Calculated properties

Q: What does PET-OMat-S (machine-learned potential) give for strontium titanate (SrTiO3) in Pm-3m, cubic (on the lattice of SrMnO3)?
A: The shear modulus (Hill average) is 122.2 GPa, the Young's modulus (Hill average) is 306.8 GPa, the elastic constant C11 is 385.7 GPa, the elastic constant C12 is 120.0 GPa, the elastic constant C44 is 115.6 GPa and the Poisson's ratio (Hill average) is 0.255.
Experimentally, unstrained SrTiO3 (Pm-3m) has a Young's modulus of 285 GPa and a Poisson's ratio of 0.23. Experimentally, unstrained SrTiO3 (cubic perovskite, Pm-3m) has a shear modulus of 117 GPa and a C44 of 120.8 GPa (single crystal, 295 K, resonant ultrasound spectroscopy). Experimentally, unstrained SrTiO3 (cubic, Pm-3m) has a C11 of 318.1 GPa (single crystal) and a C12 of 102 GPa (single crystal, 298 K).

Q: What does Stillinger-Weber (force field) give for ordered CdS0.4Se0.4Te0.2 in I-4m2, tetragonal?
A: The shear modulus (Hill average) is 30.49 GPa, the Young's modulus (Hill average) is 76.80 GPa, the elastic constant C11 is 93.01 GPa, the elastic constant C12 is 27.35 GPa, the elastic constant C13 is 37.53 GPa and the elastic constant C33 is 88.31 GPa.